Simulation summary

| crystal | symmetry | system | theory | remark | result | experiment |
|---|---|---|---|---|---|---|
| ZrSi3C2Ge2 | R3m | - | DFT (PBE) | doubtful | average DOS within approximately ±0.2 eV of the Fermi level 0.388 states/eV per atom | - |
| Mg5CdO6 | P2/m | - | MACE-MPA-0 (machine-learned potential) | - | atomic volume 10.4 Å³ per atom | - |
| Bi2S3 | - | freestanding sheet | HSE06 hybrid DFT | - | electron affinity (EA) 5.20 eV | - |
| Pd4Au3Ag2In3 | P-3m1 | under an applied pressure of 9 GPa | r2SCAN meta-GGA | - | atomic volume 16.3 Å³ per atom | - |
| GaN | - | -0.5% strain applied along the [0001] axis | DFT (PBEsol) | - | strain energy per atom 0.424 meV/atom | - |
| rock-salt SnTe | Fm-3m | - | DFT-LDA | - | G_Hill 34.22 GPa; Hill Young's modulus EH 83.33 GPa; elastic constant C11 143.2 GPa; elastic constant C12 2.22 GPa; elastic constant C44 20.12 GPa; νH 0.218 | shear modulus = 20.8 GPa (isotropic average of measured elastic constants), Young's modulus = 51.2 GPa (ultrasonic pulse echo), C11 = 112.5 GPa (298 K), C12 = 2.1 GPa (298 K), C44 = 11.72 GPa (298 K), Poisson's ratio = 0.267 (isotropic average of measured elastic constants) |
| GeSi3 | Cm | -1.5% strain applied along the [100] axis | DFT (PBEsol) | doubtful: the gap is so narrow that the bands may be inverted | electron effective mass m* 0.27 m_0 | - |
| YNbO4 | P2/c | - | DFT (PBE) | - | directional harmonic mean hole mass ⟨1/mh*⟩⁻¹ 1.755 m_0 | - |
| TiTaSi4 | F222 | under an applied pressure of 8 GPa | RPBE | - | average DOS within approximately ±0.2 eV of the Fermi level 0.249 states/eV per atom | - |
| Cu2CdSnO4 | P-3m1 | - | DFT (PBEsol) | - | atomic volume 14.5 Å³ per atom | - |
| TaNb2CN2 | Imm2 | -1.5% (001) biaxial strain | DFT (PBEsol) | - | atomic volume 10.6 Å³ per atom | - |
| La2CrAlO6 | R-3 | - | PET-OMat-S (machine-learned potential) | without LO-TO splitting | ω_max(Γ) 711 cm^-1 | - |
| cubic LaAlO3 | Pm-3m | +3% (111) biaxial strain | DFT (PBE) | - | minimum optical phonon frequency ω_min at the Γ point (imaginary modes negative) 71.33 cm^-1 | - |
| InGaS2 | P-3m1 | +1.5% biaxial strain parallel to (0001), zero out-of-plane strain | HSE06@PBE | - | theoretical direct gap Eg,dir 1.521 eV | - |
| Ge2SbGaTe5 | P3m1 | +1.6% (0001) biaxial strain | DFT (PBE) | doubtful | average DOS within approximately ±0.2 eV of the Fermi level 0.232 states/eV per atom | - |
| Cs4HfSnCl12 | R-3m | -1.5% (10-10) biaxial strain | DFT (PBEsol) | - | lattice parameter along the a axis 7.346 Å; lattice parameter c 35.26 Å; D_calc 3.843 g/cc; average nearest-neighbour interatomic distance 2.701 Å; smallest first-neighbour distance of tin 2.447 Å; longest Sn bond length in the first coordination shell 2.453 Å | - |